Calculated properties

The point defect V(N)^{0} in Sr4SnN4 [No. 2] was studied in r²SCAN (remark: unsure), where its vacancy-induced change in total magnetic moment equals 0.00 μ_B.
Pb3Te4 [No. 166] was studied in r2SCAN+rVV10, where its enthalpy of formation equals -0.29 eV atom⁻¹.
Within HSE06 (on a learned potential's structures, which DFT didn't relax again where its forces were small, with any size correction from that potential's own relaxations, and in HSE06's lattice), NiV11O18 [No. 1] (remark: here with no correction for the supercell's size) is found to have a copper interstitial migration energy along the most favorable pathway (HSE06) of 2.171 eV.
VBe16Ge15As32 [P-4] was studied in r2SCANh, where its enthalpy of formation equals -0.25 eV atom⁻¹.
Within HSE, NaBiO2 [No. 15] is found to have a calculated minimum direct band gap of 2.00 eV.
NiC4O4 [No. 205] was studied in G0W0@r2SCAN, where its calculated smallest direct gap from G0W0 with spin-orbit coupling equals 6.38 eV and its calculated Eg,dir − Eg (G0W0+SOC) equals 0.00 eV.
the Na6Ni3MnSb2O12 (10-1) surface [No. 3] was studied in r2SCAN+U, where its γ_surf equals 0.91 J/m^2.
strontium germanate [No. 14] was studied in G0W0@r2SCAN, where its calculated G₀W₀ quasiparticle band gap equals 6.25 eV. In the lab, SrGeO3 (cubic perovskite, Pm-3m) shows a band gap of 2.7 eV.
B2 LuCd was studied in r²SCAN, where its B0 equals 68 GPa.
Within r²SCAN, Ni2HTeO6 [P1] is found to have a V/N of 10.2 Å3/atom.
the Ba2CaSeO6 (110) surface [No. 225] was studied in r²SCAN, where its γ_surf equals 1.20 J/m^2.
Within r²SCAN, Dy3U2Ru4 [No. 12] is found to have an enthalpy of formation of -0.46 eV atom⁻¹.
Within r²SCAN, Ni4Cu3Si [I4/mmm] is found to have an enthalpy of formation of -0.17 eV atom⁻¹.
the TlCu4Te3 (001) surface [No. 123] was studied in r²SCAN, where its γ_surf equals 0.16 J/m^2.
the Mn3Fe (012) surface [No. 47] was studied in r²SCAN, where its WF equals 4.46 eV.
Within LDA, SrCa5O6 [No. 12] is found to have a net magnetization of 0.00 μB per atom.
Ba2Ag5Sn3 [No. 72] was studied in r2SCAN+rVV10, where its enthalpy of formation equals -0.36 eV atom⁻¹.
M-yttrium niobate was studied in r²SCAN, where its V/N equals 12.3 Å3/atom. Measurements on it find a volume of 12.22 Å³/atom (diffraction).
Ta2Se2S [P21/m] was studied in r²SCAN, where its density equals 9.38 g/cm^3, its formation energy with respect to competing phases equals 19 meV/atom, its cohesive energy of the solid equals 5.75 eV atom⁻¹ and its N(EF) equals 0.34 per eV per atom.
Sr2SiTe2Se2 [No. 11] was studied in DD-r2SCANH with spin-orbit coupling, where its calculated E_gap equals 2.16 eV.
Within r2SCANh, GaAlN2 [No. 33] is found to have a calculated E_gap of 4.38 eV.
anti-ThCr2Si2-type Gd2BiO2 was studied in r2SCAN+rVV10, where its maximum local moment m_max equals 6.84 μ_B, its saturation magnetization equals 0.00 T, its absolute spin polarisation at the Fermi level equals 0.00 % and its energy of the lowest non-ferromagnetic order relative to the ferromagnetic state equals -9 meV per magnetic atom.
Within HSE, Dy3CuSnSe7 [No. 173] (remark: 4f levels left out) is found to have a calculated minimum direct band gap of 1.94 eV and a calculated Eg^SOC of 1.87 eV.
Within r2SCAN+rVV10, Ag16AuSn7Te8S16 [No. 8] is found to have a density of 5.63 g/cm^3, a formation energy with respect to competing phases of 94 meV/atom, a cohesive energy of the solid of 3.27 eV atom⁻¹ and a N(EF) of 0.16 per eV per atom.
Hf3TiV8 [Cm] was studied in r²SCAN, where its enthalpy of formation equals 0.05 eV atom⁻¹.
Within RPBE, the ZrTiZn2 (110) surface [No. 123] (slab: large) is found to have an adsorption energy of atomic chlorine at the GGA-RPBE level of -2.217 eV.
Within r²SCAN, BaLa2Ta2N6 [No. 139] is found to have a V/N of 16.1 Å3/atom.
Within revTPSS, the point defect Co(i) in MgZr3N [No. 221] is found to have a binding energy of a single interstitial Co atom of -1.17 eV, a change in cell volume induced by one extra cobalt atom of 5.3 Å³ and a difference in total cell magnetic moment (with minus without one interstitial Co atom) of 0.00 μ_B.
Within r²SCAN, the Nb5C2 (11-1) surface [No. 15] is found to have a γ_surf of 2.60 J/m^2.
Within HSE, Cs3AcF6 [No. 14] is found to have a calculated E_gap of 7.52 eV.
Hf3Se2 [No. 139] was studied in r2SCAN+rVV10, where its V/N equals 21.1 Å3/atom.
orthorhombic germanium monosulfide was studied in r2SCAN+D4, where its enthalpy of formation equals -0.28 eV atom⁻¹. As measured, it has a formation enthalpy of -69 kJ/mol (298 K).